First-principles data

crystal  space group  case  lab value  theory  remark  average volume per atom [Å^3/atom]
Y2Sc2O  P4/mmm, #123  under an applied pressure of 8 GPa  -  r2SCAN-L  -  20
B2 TiRu  Pm-3m, #221  -  volume = 14.47 Å³/atom (diffraction)  r2SCAN-L  -  15
Ga4B3N6P  R3m, #160  -  -  DFT-PBEsol  -  10
FeCo7  Fmmm, #69  -  -  PET-OMat-S (machine-learned potential)  -  11
Nb2C  P-3m1, #164  -  -  DFT (r2SCAN)  -  14
SrMg5  P6/mmm, #191  -  -  hybrid DFT (HSE06)  -  28
V3Cr3Ge2  R32, #155  -  -  DFT-PBEsol  -  12
K4AuI2Cl  Cmmm, #65  -  -  PET-OMAD-S (machine-learned potential)  -  39
LiPbBr3  Pm-3m, #221  -  -  DFT (r2SCAN)  -  41
C10H10O2S2  C2/c, #15  -  volume = 10.54 Å³/atom (153 K, diffraction)  r2SCAN+D3(BJ)  -  10
Mg2N2S  C2/m, #12  -  -  PET-OMat-S (machine-learned potential)  -  14
Zn3Cu2O5  Immm, #71  -  -  SevenNet-l3i5 (machine-learned potential)  -  10
CoV  Pm-3m, #221  -  -  CHGNet 0.3.0 (machine-learned potential)  -  12
Y2ScAlO6  R-3, #148  +0.8% uniaxial strain parallel to [0001]  -  DFT-PBEsol  -  11
Mg4IrPtAl2  P-6m2, #187  under an applied pressure of 2 GPa  -  PET-OMAD-S (machine-learned potential)  -  17
BiCl3  Pmmn, #59  -  BiCl3 (Pna21): volume = 27.58 Å³/atom (diffraction)  vdW-DF  -  30
VFe6Ir  P4/mmm  -  -  DFT (r2SCAN)  doubtful  12
Fe4CoNi3  P4/mmm, #123  -  -  hybrid DFT (HSE06)  -  12
SiGe7  P-4m2, #115  under an applied pressure of 4.5 GPa  -  PET-OMat-S (machine-learned potential)  -  22
Y4CoCuS2  Amm2, #38  biaxially strained by +3% in the (001) plane  -  DFT-PBEsol  -  21
SnTe  I4/mmm, #139  -  SnTe (Fm-3m): volume = 31.45 Å³/atom (diffraction)  rVV10  -  35
HfRuRhIn  P4/nmm, #129  -  -  DFT (r2SCAN)  -  17
Ga2Al2AsSb3  C2, #5  -  -  MACE-MPA-0 (machine-learned potential)  -  28
Cd5S2Se3  I4/mmm, #139  -2.4% uniaxial strain parallel to [001]  -  WC  -  21
Mn2FeSn3  Cmmm, #65  -  -  DFT (LDA)  -  17
Be2HgZnTeSe3  Cm  -1.6% biaxial strain in the (001) plane  -  DFT-PBEsol  -  22
CS2  Pa-3, #205  under an applied pressure of 2 GPa  -  r2SCAN+D3(BJ)  -  22
C8H8BrNSe2  P2_1, #4  under an applied pressure of 2 GPa  -  rVV10  -  11
L10 FeNi  -  under an applied pressure of 2 GPa  FeNi (P4/mmm) at ambient pressure: volume = 11.49 Å³/atom (diffraction)  EAM (force field)  -  10
GeSiO4  I41md  -1.5% biaxial strain in the (001) plane  -  DFT (r2SCAN)  -  8
Cu2Al9  P2_1/c, #14  -  -  DFT (r2SCAN)  -  15
W3Ru4Ti  I4/mmm, #139  -  -  OFR2  -  15